With LDA, we obtain for CdGe2Cl6 [P-3m1] a second-order elastic constant C$_{33}$ of 29.16 GPa, a second-order elastic constant C$_{44}$ of 8.76 GPa and a ν$_{VRH}$ of 0.301.
With LDA, we obtain for wurtzite aluminum nitride [P6$_{3}$mc, hexagonal] (fixed GaN cell) a second-order elastic constant C$_{33}$ of 327.4 GPa, a second-order elastic constant C$_{44}$ of 106.9 GPa, a ν$_{VRH}$ of 0.191, a polycrystalline longitudinal sound velocity of 10.13 km/s, a v$_{t}$ (polycrystal) of 6.267 km/s and a θ$_{D}$^el of 922.7 K. Experiment gives unstrained AlN (P63mc) a C33 of 389 GPa, a C44 of 118 GPa, a Poisson's ratio of 0.24 (ceramic), a longitudinal speed of sound of 10.4 km/s, a transverse speed of sound of 6.396 km/s (single crystal, average of measured single-crystal elastic constants) and a Debye temperature of 988 K (300 K).
With rev-vdW-DF2, we obtain for 1T-zirconium diselenide a second-order elastic constant C$_{33}$ of 40.31 GPa, a second-order elastic constant C$_{44}$ of 12.68 GPa and a ν$_{VRH}$ of 0.208.
Calculations on BSbO$_{4}$ [I-4, tetragonal] with LDA yield a second-order elastic constant C$_{33}$ of 53.40 GPa, a second-order elastic constant C$_{44}$ of 25.84 GPa, a ν$_{VRH}$ of 0.279, a polycrystalline longitudinal sound velocity of 3.986 km/s, a v$_{t}$ (polycrystal) of 2.208 km/s and a θ$_{D}$^el of 314.6 K.
With rev-vdW-DF2, we obtain for PbSnCl4 [R-3m] a second-order elastic constant C$_{33}$ of 16.13 GPa, a second-order elastic constant C$_{44}$ of 9.60 GPa and a ν$_{VRH}$ of 0.318.
With rVV10, we obtain for SbNbSe$_{4}$ [P-6m2, hexagonal] a second-order elastic constant C$_{33}$ of 42.16 GPa and a second-order elastic constant C$_{44}$ of 0.88 GPa.
Calculations on AlIn$_{2}$P$_{3}$ [I-4m2, tetragonal] with PBEsol yield a second-order elastic constant C$_{33}$ of 101.3 GPa, a second-order elastic constant C$_{44}$ of 46.76 GPa, a ν$_{VRH}$ of 0.286, a Vickers hardness H$_{V}$ from an empirical formula of 5.391 GPa, a polycrystalline longitudinal sound velocity of 5.438 km/s and a v$_{t}$ (polycrystal) of 2.975 km/s.
With r2SCAN, we obtain for ZnCdSe$_{2}$ [P3m1, trigonal] a second-order elastic constant C$_{33}$ of 108.7 GPa, a second-order elastic constant C$_{44}$ of 17.22 GPa, a ν$_{VRH}$ of 0.340, a polycrystalline longitudinal sound velocity of 3.921 km/s, a v$_{t}$ (polycrystal) of 1.933 km/s and a θ$_{D}$^el of 219.2 K.
With PBE+D3(BJ), we obtain for Ga$_{4}$TeSe$_{2}$S [P3m1, trigonal] a second-order elastic constant C$_{33}$ of 35.33 GPa, a second-order elastic constant C$_{44}$ of 10.38 GPa and a ν$_{VRH}$ of 0.241.
With r2SCAN+rVV10, we obtain for trigonal HfSnTe4 [P-3m1] a second-order elastic constant C$_{33}$ of 26.84 GPa, a second-order elastic constant C$_{44}$ of 7.65 GPa and a ν$_{VRH}$ of 0.267.
Calculations on α-GeTe [R3m] with PBE yield a second-order elastic constant C$_{33}$ of 35.35 GPa, a second-order elastic constant C$_{44}$ of 25.14 GPa, a ν$_{VRH}$ of 0.204, a polycrystalline longitudinal sound velocity of 3.281 km/s, a v$_{t}$ (polycrystal) of 2.000 km/s and a θ$_{D}$^el of 216.2 K. In the lab, it shows a Poisson's ratio of 0.27 (resonant ultrasound spectroscopy at room temperature), a longitudinal speed of sound of 3.3 km/s (polycrystal, resonant ultrasound spectroscopy), a transverse speed of sound of 1.8 km/s (polycrystal, resonant ultrasound spectroscopy) and a Debye temperature of 215.3 K (rhombohedral, ceramic, 300 K, from elastic constants, derived from ultrasonic sound velocities).
Calculations on C$_{3}$Si [P-4m2, tetragonal] with LDA yield a second-order elastic constant C$_{33}$ of 710.7 GPa, a second-order elastic constant C$_{44}$ of 331.6 GPa, a ν$_{VRH}$ of 0.141, a Vickers hardness H$_{V}$ from an empirical formula of 42.91 GPa, a polycrystalline longitudinal sound velocity of 14.07 km/s and a v$_{t}$ (polycrystal) of 9.095 km/s.
Calculations on Sn$_{2}$InCuP$_{4}$ [I-4, tetragonal] with PBEsol yield a second-order elastic constant C$_{33}$ of 108.0 GPa and a second-order elastic constant C$_{44}$ of 50.00 GPa.
Calculations on Ga2AlN3 [I-4m2] with PBEsol yield a second-order elastic constant C$_{33}$ of 272.1 GPa, a second-order elastic constant C$_{44}$ of 159.5 GPa, a ν$_{VRH}$ of 0.260, a Vickers hardness H$_{V}$ from an empirical formula of 16.62 GPa, a polycrystalline longitudinal sound velocity of 8.070 km/s and a v$_{t}$ (polycrystal) of 4.594 km/s.
Calculations on ZrHfS$_{4}$ [I-4m2, tetragonal] with PBE yield a second-order elastic constant C$_{33}$ of 42.00 GPa and a second-order elastic constant C$_{44}$ of 8.43 GPa.
With PBE, we obtain for SnGeO4 [I41/a] a second-order elastic constant C$_{33}$ of 158.8 GPa and a second-order elastic constant C$_{44}$ of 22.51 GPa.